Calculated properties

Crystal & Space group & Case & Method & Remark & Result & experimental value \\
\hline
ordered W₀.₇₅Mo₀.₂₅Se₂ & P6̄m2 & (0001) plane strained biaxially by -2% & PBE+D3(BJ) & - & theoretical band gap 0.9 eV & - \\
klockmannite CuSe & P63/mmc & -0.8% biaxial strain in the (0001) plane & PET-OMat-S (machine-learned potential) & - & volume 20 Å³/atom & unstrained CuSe (P63/mmc): volume = 19.31 Å³/atom (diffraction) \\
niobium pentoxide & Pmmn & - & rev-vdW-DF2 & - & hole mass (harmonic mean over directions) 2.209 m_e & - \\
BeMnPCl & Cm & - & rev-vdW-DF2 & - & theoretical smallest direct gap 0.473 eV & - \\
ordered Sc₀.₅In₀.₅N & P4/mmm & [001] axis strained uniaxially by +1% & PBE & - & theoretical smallest direct gap 1.095 eV & - \\
C40 chromium disilicide & - & [0001] axis strained uniaxially by +1.2% & HSE06 & - & theoretical smallest direct gap 1.655 eV & unstrained CrSi2 (P6222): smallest direct gap = 0.67 eV (optical absorption) \\
Sr₂GaSbO₆ & P4/mbm & - & HSE06@PBE & - & theoretical band gap 2.4 eV & Sr2GaSbO6 (B-site ordered tetragonal double perovskite, I4/m): band gap = 3.83 eV (powder, 300 K, diffuse reflectance) \\
ordered WS₀.₇₅Se₁.₂₅ & P3m1 & [0001] axis strained uniaxially by +1.5% & HSE06@PBE & - & theoretical smallest direct gap 1.424 eV & - \\
In2Al3As4Sb & R3m & +0.8% uniaxial strain along [11-20] & PBEsol & - & volume 26 Å³/atom & - \\
silica & P6₂22 & P = 4 GPa & PBE & - & volume 14 Å³/atom & SiO2 (P6222) at ambient pressure: volume = 13.23 Å³/atom (diffraction) \\
Fe4SeTe3 & P4mm & -3% uniaxial strain along [100] & LDA & - & magnetic moment 1.1 μB/atom & - \\
Pd₃As & I4̄ & - & r²SCAN & - & density of states within about 0.4 eV of the Fermi level 0.413 states/eV per atom & - \\
ordered BaZr₀.₅Ti₀.₅O₃ & P4mm & - & GW (G₀W₀@PBE) & - & theoretical smallest direct gap 4.154 eV & - \\
AgCu & P4/mmm & - & PBEsol & - & density of states within about 0.2 eV of the Fermi level 0.288 states/eV per atom; mean Fermi velocity 9.957 10⁵ m/s; shear modulus (Hill average) 45.71 GPa; Young's modulus (Hill average) 123.9 GPa; elastic constant C11 222.5 GPa; elastic constant C12 82.60 GPa & - \\
GaTaCSi & P3m1 & P = 1.5 GPa & PBEsol & - & volume 15 Å³/atom & - \\
antiperovskite Sc₃InC & Pm3̄m & - & RPBE & doubtful & density of states within about 0.2 eV of the Fermi level 0.154 states/eV per atom & - \\